Simulation summary

SOGGA predicts that a (11$\bar{2}$0)-oriented K$_3$LaBr$_6$ surface [R$\bar{3}$, No. 148] (16.5 Å thick layer) has a valence band maximum below the vacuum level of 6.1 eV. r2SCAN+rVV10+SOC predicts that a (1 1 0)-oriented ordered Sn$_{0.5}$Ge$_{0.25}$Si$_{0.25}$ surface [I$\bar{4}$2d, No. 122] (H-passivated thin film, t = 8.6 Å) has a valence band maximum below the vacuum level of 4.6 eV. LAK predicts that a (1 1 0)-oriented gallium tantalate surface [Pnc2, No. 30] (8.5 Å thick layer) has a valence band maximum below the vacuum level of 8.7 eV. HLE16 gives a two-dimensional (2D) nanosheet of ordered W$_{0.25}$Mo$_{0.75}$SeTe [Cm, No. 8] (2-layer slab) (remark: doubtful) a valence band maximum below the vacuum level of 6.7 eV. HSEsol predicts that a (1 1 0)-oriented ordered Rb$_{0.8}$K$_{0.2}$I surface [I4/mmm, No. 139] (14.5 Å thick layer) has a valence band maximum below the vacuum level of 6.3 eV. DFT (PBEsol) predicts that a (1 0 0)-oriented Cs$_3$VO$_2$S$_2$ surface [Imm2, No. 44] (9.8 Å thick layer) has a valence band maximum below the vacuum level of 4.5 eV. DFT-LDA predicts that a (11$\bar{2}$0)-oriented CsClF$_6$ surface [R$\bar{3}$, No. 148] (3.9 Å thick layer) has a valence band maximum below the vacuum level of 8.3 eV. DFT-LDA gives a (0 1 0)-oriented Ga$_2$SSe$_2$ surface [Cm, No. 8] (9.4 Å thick layer) a valence band maximum below the vacuum level of 5.7 eV. HSE06 hybrid DFT gives a (1 1 0)-oriented chalcopyrite lithium aluminum telluride surface (11.2 Å thick layer) a valence band maximum below the vacuum level of 6.3 eV. DFT (PBEsol) gives the (110) surface of HoAsO4 [I41/amd] (10.0 Å film) a valence band maximum below the vacuum level of 6.7 eV. DFT (PBEsol) gives a (1 0 0)-oriented K$_2$NaScF$_6$ surface [I4/m, No. 87] (8.9 Å thick layer) a valence band maximum below the vacuum level of 6.8 eV. r2SCAN meta-GGA predicts that a (0 0 1)-oriented lithium superoxide surface [Pbca, No. 61] (11.0 Å thick layer) has a valence band maximum below the vacuum level of 5.3 eV. mBEEF gives a (0 0 1)-oriented Hg$_3$ZrSe$_2$Br$_6$ surface [P2$_1$/c, No. 14] (20.3 Å thick layer) a valence band maximum below the vacuum level of 6.6 eV. HLE17 gives the (100) surface of AuAsO3 [C2/m] (4.8 Å film) a valence band maximum below the vacuum level of 8.1 eV. vdW-DF-C09 gives a (010) film of TlCdSb (about 10 Å thick, with Na for the outermost Tl) a valence band maximum below the vacuum level of 3.9 eV. HSE06 hybrid DFT predicts that a (0 1 0)-oriented strontium disulfide surface [C2/c, No. 15] (11.2 Å thick layer) has a valence band maximum below the vacuum level of 4.8 eV. HISS gives the (110) surface of Ga3N2P [Cmc21] (10.2 Å film) a valence band maximum below the vacuum level of 6.6 eV. HISS predicts that the (11-20) surface of NaFeO6I [P312] (7.5 Å film) (remark: doubtful) has a valence band maximum below the vacuum level of 9.0 eV. HSE06 hybrid DFT gives the (100) surface of KH2NiPO5 [Pmn21] (8.3 Å film) a valence band maximum below the vacuum level of 6.7 eV. PBEsol+D3 predicts that a two-dimensional (2D) nanosheet of Te$_2$SeO$_7$ [Pmn2$_1$, No. 31] (1-layer) has a valence band maximum below the vacuum level of 7.8 eV. r2SCAN+D3(BJ) gives a (0 0 1)-oriented LiTiSi$_2$O$_6$ pyroxene surface (9.9 Å thick layer) a valence band maximum below the vacuum level of 5.9 eV. HSE06 hybrid DFT gives a Sn dopant on a Bi site (Sn$_\text{Bi}$) in a sheet of BiSb$_3$S$_3$Te$_3$ (1/4 substitution) a valence band maximum below the vacuum level of 5.2 eV. DFT-LDA predicts that a (1 0 0)-oriented ordered HgSe$_{0.5}$Te$_{0.5}$ surface [P$\bar{4}$m2, No. 115] (11.2 Å thick layer) has a valence band maximum below the vacuum level of 5.1 eV. DFT (PBEsol) predicts that a (1 0 0)-oriented Ba$_2$InO$_3$F surface [P4/nmm, No. 129] (8.3 Å thick layer) has a valence band maximum below the vacuum level of 4.3 eV. rev-vdW-DF2 gives a two-dimensional (2D) nanosheet of ordered GeS$_{0.5}$Se$_{0.5}$ [Pmc2$_1$, No. 26] (3-layer slab) (remark: doubtful) a valence band maximum below the vacuum level of 4.9 eV. In experiments on GeS0.5Se0.5 (alloy, Pnma), the ionisation energy is 5.6 eV (XPS). DFT-LDA gives a sheet of Si2Te2I [P-1] (2 layers) a valence band maximum below the vacuum level of 5.1 eV. HSE06 hybrid DFT gives the (10-10) surface of RbTlI2 [R-3m] (7.2 Å film) a valence band maximum below the vacuum level of 5.0 eV. DFT (PBEsol) gives the (100) surface of CdHgOSe [Pca21] (13.4 Å film) a valence band maximum below the vacuum level of 5.4 eV. BEEF-vdW gives a (0 1 0)-oriented manganese gallate surface [C2/m, No. 12] (7.5 Å thick layer) (remark: not the ground state) a valence band maximum below the vacuum level of 4.8 eV. HSE06 hybrid DFT predicts that the (100) surface of NaCuF3 [Pnma] (5.6 Å film) has a valence band maximum below the vacuum level of 8.3 eV. DFT-LDA gives the (10-10) surface of Zn3SeTe2 [P63mc] (10.9 Å film) a valence band maximum below the vacuum level of 5.4 eV. HSE06 hybrid DFT gives a (11$\bar{2}$0)-oriented HgGeS surface [P3m1, No. 156] (8.9 Å thick layer) a valence band maximum below the vacuum level of 5.3 eV.